Calculated properties

Ca4PdIn [C2/c, #15] by HSE06 (remark: doubtful: it includes the strain energy of another functional's geometry) => energy of formation -0.47 eV per atom
BaCaZnAs2(1 1 0) surface [Cmc21, #36], thickness t = 8.4 Å by r²SCAN => electron affinity 1.62 eV
NbSn3S7Se [P3m1, #156] by v2-sregTM => density of states within about 0.4 eV of the Fermi level 0.192 states/eV per atom
Sr2RhPtN [P4/mmm] by r²SCAN => density of states within about 0.4 eV of the Fermi level 0.352 states/eV per atom
In5GaAs2Sb4 [C2], (100) surface, 6.7 Å film by HISS => ionization potential 5.27 eV
In2Al2AsSb3(11-20) surface [P3m1, #156], thickness t = 11.0 Å by HSE06 => computed smallest direct gap 1.468 eV
Nb2In5(1 0 0) surface [P4/mbm, #127], thickness t = 5.0 Å by HSE12s+SOC => work function 4.45 eV
Nb2In [I4/mmm, #139], Cr incorporated on the Nb sublattice (Cr_{Nb}), substituted fraction x = 1/18 by r²SCAN => lattice constant a 3.475 Å, lattice constant c 9.497 Å, mean distance from the doped site to its 14 nearest neighbours 3.081 Å, change in volume per atom -1.126 %
UCu2As2 [P-3m1, #164] by PBEsol+SOC => density of states within about 0.4 eV of the Fermi level 0.954 states/eV per atom, largest spin moment on one atom 1.701 μB, largest orbital moment on one atom, in size 2.279 μB
MgPd5Ag4 [P4/mmm, #123] by r²SCAN => energy of formation -0.21 eV per atom
full-Heusler MnCo2Al by OFR2 => net moment 1.00 μB per atom [experiment: net moment 1 μB/atom (at 4.2 K, by magnetometry, on a polycrystal)]
Y3Sc4InN8 [Cm], neutral Sc-on-Y antisite (site 1 of 3), 32-atom cell, from the pure elements by HSE06 (remark: doubtful: it includes the strain energy of another functional's geometry) => defect formation energy -0.48 eV